DFT results

LDA gives NbIr3 (P6_3/mmc) a density of states within about 0.4 eV of the Fermi level of 0.437 states/eV per atom. PBEsol gives Mo2CoNi (I4/mmm) a density of states within about 0.4 eV of the Fermi level of 0.930 states/eV per atom, a spin polarisation near the Fermi level of 4.12 %, a largest spin moment on one atom of 0.447 μB, a magnetocrystalline anisotropy (positive for an easy axis) of 0.002 meV/atom, a magnetocrystalline anisotropy per volume (positive for an easy axis) of 0.029 MJ/m³ and an orbital moment of the most magnetic element of 0.026 μB. r2SCAN gives Ni2BC (Amm2) (3 + 3 superlattice) a formation energy of 0.19 eV per atom. r2SCAN gives KAlO2 (P6_3/mmc) a volume of 11.1 Å³ per atom. Experimentally, KAlO2 (Pbca) has a volume of 14.35 Å³/atom (300 K, diffraction). HSE06+D3 predicts that a sheet of LaFI2 (two layers, parallel, I over I) has an electron affinity of 3.39 eV. PET-OMat-S (machine-learned potential) gives cubic RuTe2 a formation energy of -0.32 eV per atom. Measurements on it find a formation enthalpy of -179 kJ/mol (pyrite type, 298 K). PBEsol predicts that IrCo3 (Imm2) has a magnetic moment of 1.26 μB per atom. PBEsol predicts that Nb2IrPtSi2 (Pmc2_1) (1 + 1 superlattice) has a volume of 14.8 Å³ per atom.